Calculated properties

ScInN2 (Pmmn); rev-vdW-DF2; mean electron mass 0.87 m_e
SrMnO3 (P63/mmc); DFT-PBEsol (remark: not the ground state); largest spin moment on one atom 2.387 μB; vs observed: SrMnO3 (Pm-3m): ordered moment = 2.6 μB (for Mn, 77 K, neutron diffraction)
Si2CGe (P-4m2), (100) surface, 12.2 Å film; optB88-vdW (remark: doubtful: it includes the strain energy of another functional's geometry); surface energy 0.8 J/m2
BiScSTe2 (R3m), 2D sheet, 1 layer thick; r2SCAN+rVV10; mean electron mass 0.17 m_e
CuI (P3m1), sheet, 3 layers; r2SCAN+D3(BJ); hole mass (harmonic mean over directions) 0.557 m_e
wurtzite CdS (P63mc), Au substituting for Cd, 1 in 18; DFT (r2SCAN); substitution energy 2.7 eV
Hf3Si3N8 (R3); DFT-PBE; mean electron mass 0.97 m_e
GaAlP2 (R3m), neutral Ga on the P site (next to 1 Al and 3 Ga), cell size N_atoms = 28; rSCAN; net spin moment of the cell 1.977 μB; largest spin moment on one atom 0.242 μB